indium iron oxide (InFe3O6) (R3), Mg_In, 1 in 4 by PBEsol (remark: doubtful) → calculated maximum bandgap in the neighbourhood of the Fermi energy 0.337 eV
body-centered cubic Nb, (110) slab, 9.4 Å film by PBE → work function Φ 4.49 eV [experimental value: work function 4.63 eV ((110) face)]
lead tin oxide (PbSn3O4) (Pmm2), free-standing 2D crystal, 2 layers by revPBE+D3(BJ) (remark: doubtful) → ionization energy 4.59 eV
barium strontium titanium oxide (BaSrTi2O6) (Fm-3m) by PBE+U (remark: doubtful: the cell and its end members may not have kept one structure) → ΔE_mix vs. Pm-3m SrTiO3 and Pm-3m BaTiO3 7.004 meV atom⁻¹
copper indium aluminum oxide (Cu2InAlO4) (R-3m), Hg_In, 1 in 4 by PBE → total magnetic moment per cell 0.999 μ_B, largest atomic spin magnetic moment 0.088 μ_B
Sr2ZnN2 (I4/mmm), Bi substituting for Sr, 1 in 10 by PBEsol → total magnetic moment per cell 0.999 μ_B, largest atomic spin magnetic moment 0.198 μ_B
PaSO (F-43m), P_S, 1 in 8 by r2SCAN+SOC → density of states within about 0.4 eV of the Fermi energy 1.071 states/eV per atom
Sn2CGe (P-4m2), N_C, 25% N by r2SCAN → density of states within about 0.4 eV of the Fermi energy 0.190 states/eV per atom
MoS2, neutral Mo vacancy in a sheet, under -2.4% of biaxial strain in its plane, 36-atom cell, S-rich by RPBE (remark: doubtful: it includes the strain energy of another functional's geometry) → formation enthalpy 4.43 eV
ordered Al0.75Ga0.25N (Pm-3m), neutral Ga_Al, 32-atom cell by PBEsol → mean outward displacement of first-shell atoms from the defect site 0.034 Å, maximum atomic displacement in the host lattice 0.036 Å
O3-type NaRuO2 by optB88-vdW → magnetic moment per atom 0.25 μ_B/atom
CdZnSSe (Pmm2) by PBE+U → cell volume per atom 24.8 Å3/atom
Janus SnSSe, free-standing 2D crystal, 1 layer by optB88-vdW (remark: doubtful) → conduction band minimum below the vacuum level 5.67 eV
Li16Nb2N8O (R-3) by PBE → length of lattice vector a 5.974 Å, unit-cell edge length c 25.44 Å [experimental value: a = 5.984 Å (single crystal, single-crystal diffraction)]
In3GaTeSe3 (P3m1), As_Se (site 3 of 3), 16.7% As by PBE+D3(BJ) (remark: doubtful) → total magnetic moment per cell 0.156 μ_B, largest atomic spin magnetic moment 0.037 μ_B
Y2Ga2AlInN6 (P1), neutral Vac_Y (site 1 of 2), 36-atom cell by r2SCAN → calculated maximum bandgap in the neighbourhood of the Fermi energy 1.204 eV, calculated energy gap between occupied and unoccupied states 0.330 eV